Computed values

| compound | symmetry | system | functional | remark | cell volume per atom [A^3/atom] | observed |
|---|---|---|---|---|---|---|
| rhombohedral intermetallic Rh₂Pt₃Cu₂ | R3m | under 16 GPa pressure | DFT-r2SCAN | - | 13.2 | - |
| rhombohedral Fe₂AsI | R3m | under 4.5 GPa pressure | rev-vdW-DF2 | - | 18.4 | - |
| MoW3Rh8 | Cm | Imm2 order | MACE-MPA-0 (machine-learned potential) | - | 14.6 | - |
| HoFe3B2 | P6/mmm | - | DFT-r2SCAN | doubtful | 11.3 | - |
| tetragonal W₃Si₄ (tungsten silicide) | I4/mmm | - | DFT-PBEsol | - | 13.7 | - |
| trigonal Sc₃TeS₂ | P3̄m1 | (0001)-plane biaxial strain: -1.5% | rev-vdW-DF2 | - | 21.8 | - |
| hexagonal PbTe (lead telluride) | P6₃/mmc | uniaxial strain ε = -2% along [0001] | MACE-MPA-0 (machine-learned potential) | - | 35.5 | unstrained PbTe (Fm-3m): volume = 33.90 Å³/atom (diffraction) |
| trigonal Zr₂PtS₆ (zirconium platinum sulfide) | P3̄m1 | - | HSE06+D3(BJ) | - | 19.9 | - |
| rock-salt SrO | Fm-3m | +1% biaxial strain in the (110) plane | DFT-PBEsol | - | 17.0 | unstrained SrO (Fm-3m): volume = 17.01 Å³/atom (diffraction) |
| SrMgO4 | C2 | +1% biaxial strain in the (100) plane | DFT-HSE06 | - | 12.4 | - |
| hexagonal InGaTe₃ (indium gallium telluride) | P6₁ | - | DFT-PBEsol | - | 32.8 | - |
| rhombohedral NiB₄ (nickel boride) | R3̄m | (0001)-plane biaxial strain: -0.8% | PET-OMat-S (machine-learned potential) | - | 7.2 | - |